Q: What does r2SCAN+rVV10 give for LiPbIF₂ (space group #99)?
A: The V/N is 21.3 Å^3/atom.

Q: What does r2SCAN meta-GGA give for thallous carbonate (space group #8)?
A: The V/N is 19.2 Å^3/atom.

Task: estimate the r2SCAN meta-GGA result for Sr₂Y₂Fe₄O₁₁ (space group #6).
Answer: V/N 12.2 Å^3/atom

Q: What does GGA-PBE give for Ti₂Nb₃ (space group #139)?
A: The V/N is 17.6 Å^3/atom.

Q: What does r2SCAN meta-GGA give for beryllium chloride (space group #230)?
A: The V/N is 25.8 Å^3/atom.
In the lab, BeCl2 (Ibam) shows a volume of 22.58 Å³/atom (diffraction).

Task: estimate the r2SCAN meta-GGA result for Mg₂Ti₂NbN₅ (space group #62).
Answer: V/N 9.9 Å^3/atom

Q: What does r2SCAN meta-GGA give for YPt₂B (space group #180)?
A: The V/N is 16.3 Å^3/atom.

Q: What does GGA-PBE give for ThSnAs2 (space group P4/mmm)?
A: The V/N is 27.2 Å^3/atom.

Q: What does r2SCAN meta-GGA give for Cu₂SiS₃ (space group #44)?
A: The V/N is 17.4 Å^3/atom.

Q: What does r2SCAN meta-GGA give for CeIrBe (space group #129)?
A: The V/N is 18.1 Å^3/atom.

Q: What does GGA-PBE give for cesium tetrafluoroaluminate (space group #141)?
A: The V/N is 24.0 Å^3/atom.
As measured, CsAlF4 (P-62m) has a volume of 16.12 Å³/atom (diffraction).

Q: What does r2SCAN+rVV10 give for (H₃O)BPO₄(OH)·3H₂O (space group #1)?
A: The V/N is 7.5 Å^3/atom.

Q: What does HSEsol give for Cs₂CaBrCl₃ (space group #63)?
A: The V/N is 35.6 Å^3/atom.

Q: What does r2SCAN meta-GGA give for hexagonal pentaniobium trisilicide?
A: The V/N is 16.2 Å^3/atom.
When Nb5Si3 (I4/mcm) is measured, the volume is 15.91 Å³/atom (diffraction).

Task: estimate the r2SCAN+rVV10 result for C₂₀Sb₃O₂F₅ (space group #1).
Answer: V/N 13.3 Å^3/atom

Task: estimate the r2SCAN+U result for vanadium(IV) oxychloride (space group #44).
Answer: V/N 19.8 Å^3/atom